Simulation summary

orthorhombic ordered Al0.25Ga0.75N (Amm2, #38) | HSE06@PBE | calculated energy gap: 3.53 eV; vs experimental value: Al0.25Ga0.75N (alloy, amorphous): optical gap 4.1 eV (film, from transmission cutoff near 300 nm, UV-visible transmission)
triclinic Zr8CN7 (P-1, #2) | DFT-r2SCAN | N(E) within ~0.4 eV of E_F: 0.299 states/eV per atom
4H-PbI2 | HSE06@PBE | calculated minimum direct band gap: 2.817 eV; vs experimental value: PbI2 (P63mc): band gap 2.46 eV (nanostructure, 6 nm, band-edge photoluminescence peak wavelength)
ScInGa2O6 (P-3m1), neutral Sc interstitial, 30-atom cell | DFT-PBEsol | calculated largest eigenvalue gap in the neighborhood of the Fermi level: 1.712 eV | calculated electronic gap between occupied and empty levels: 0.000 eV
FeSb2, film, in (001) orientation,, film thickness ~8 Å | AM05 | net spin moment: 0.55 μB/atom
MgMnO2 (C2/m), Cr substituting for Mn, 1 in 8 | DFT-HSE06 | calculated electronic gap between occupied and empty levels: 1.654 eV | total spin moment per cell: 1 Bohr magnetons | max. atomic spin moment m_s: 4.533 Bohr magnetons
zinc-blende GaN (F-43m, #216), neutral nitrogen monovacancy, Ga-rich limit, 32-atom supercell | DFT-PBE | energy of formation: 2.66 eV
rhombohedral SnGeSTe (R3m, #160) | DFT-PBEsol | formation energy: -0.27 eV atom⁻¹
tetragonal PdNiGe (P4/nmm, #129) | DFT-PBEsol | formation energy: -0.51 eV atom⁻¹
monoclinic ZrGeSi4N8 (C2/m, #12) | PET-OMAD-S (machine-learned potential) | B_0: 256 GPa
L10 NiFe (P4/mmm, #123) | r2SCAN+rVV10 | calculated energy gap: 0.00 eV
tetragonal ordered Ta2.5Nb0.5Sb (P-4m2, #115) | MACE-MPA-0 (machine-learned potential) | B_0: 252 GPa
MnP-type PtGe(001) slab (Pnma, #62), thickness t = 12.3 Å | DFT-PBE (remark: doubtful) | N(E) within ~0.2 eV of E_F: 0.366 states/eV per atom
Sn2PtS4Se2, phosphorus on the selenium site in a sheet, 1-in-6 replacement | RPBE | total spin moment per cell: 1 Bohr magnetons | max. atomic spin moment m_s: 0.503 Bohr magnetons
monoclinic CoNiGeSi(001) slab (P2_1/m, #11), thickness t = 17.8 Å | PW91 | calculated energy gap: 0.00 eV
hexagonal La5Sb3 (P6_3/mcm, #193), strontium on the lanthanum site (8-fold site), 1-in-20 replacement | DFT-r2SCAN | N(E) within ~0.4 eV of E_F: 0.929 states/eV per atom
TiPt8 (I4/mmm), Ni substituting for Pt (next to 11 Pt and 1 Ti), 12.5% Ni | DFT-PBEsol | lattice parameter a: 8.228 Å | cell length c: 3.841 Å | ⟨d_NN⟩ (dopant site, 12-fold coordination): 2.722 Å | relative change in mean atomic volume: -2.938 %
rhombohedral ordered Si0.5Ge0.25Sn0.25(11-20) slab (R3m, #160), slab thickness 8.2 Å, H-passivated | DFT (LDA) (remark: doubtful: it includes the strain energy of another functional's geometry) | surface energy referenced to the bulk and molecular H2: 0.079 J m-2
trigonal Cd3S2Se (P-3m1, #164), bismuth on the sulfur site, x_Bi = 12.5% | DFT-r2SCAN | lattice parameter a: 3.947 Å | cell length c: 9.783 Å | ⟨d_NN⟩ (dopant site, 6-fold coordination): 2.918 Å | relative change in mean atomic volume: 3.998 %
cubic Co(111) slab (Fm-3m, #225), thickness t = 8.0 Å | DFT-PBE | net spin moment: 1.65 μB/atom
hexagonal AuCu3 (P-6m2, #187), neutral gold on the copper site (next to 12 Cu), Au-rich limit, 36-atom supercell | DFT-PBEsol | energy of formation: -0.21 eV
trigonal Hf2W2AlC3 (P-3m1, #164) | DFT-PBE | N(E) within ~0.4 eV of E_F: 0.331 states/eV per atom
orthorhombic InS(001) slab (Pnnm, #58), thickness t = 5.9 Å | DFT-PBEsol | calculated energy gap: 0.75 eV; vs experimental value: bulk InS (Pnnm): band gap 1.9 eV (single crystal, 300 K, optical measurements)
monoclinic Zn2CdGa2GeO8 (Cm, #8) | DFT-PBE | average distance d_avg from Cd to the 4 nearest atoms: 2.179 Å | average distance d_avg from Zn to the 4 nearest atoms: 2.062 Å
rhombohedral GeSb2Se2Te2 (R3m, #160), freestanding sheet, layer count 1 | DFT (LDA) | cleavage energy: 0.33 J m-2
trigonal NbMoN2(11-20) slab (P3m1, #156), thickness t = 7.3 Å | DFT-PBE | N(E) within ~0.2 eV of E_F: 0.623 states/eV per atom
GeSi2C2Sn (P3m1), neutral Ge vacancy (site 1 of 2), 48-atom cell, from the pure elements | DFT-r2SCAN | energy of formation: 0.10 eV
orthorhombic In3PSb2 (Imm2, #44) | revTPSS | calculated energy gap: 0.00 eV
monoclinic ordered Hf0.5Ti0.5O2(100) slab (C2/m, #12), thickness t = 10.1 Å | PET-OMAD-S (machine-learned potential) | surface energy: 1.04 J m-2
trigonal ordered In0.5Al0.5Sb (P3m1, #156), neutral antimony monovacancy (next to 1 Al and 3 In), 36 atoms per supercell | DFT-r2SCAN | avg. 1NN radial relaxation around the defect (+ outward, − inward): -0.283 Å | largest displacement of a host atom: 0.597 Å
tetragonal Ti2HfCN2(110) slab (I4/mmm, #139), thickness t = 4.4 Å | DFT-PBEsol | average nearest-neighbour interatomic distance: 2.082 Å | slab thickness d between the centres of the outermost atoms: 2.283 Å | smallest interatomic separation: 2.028 Å
tetragonal Ag12In2GaSn (I4/mmm, #139) | rSCAN (remark: doubtful: it includes the strain energy of another functional's geometry) | formation energy: 0.01 eV atom⁻¹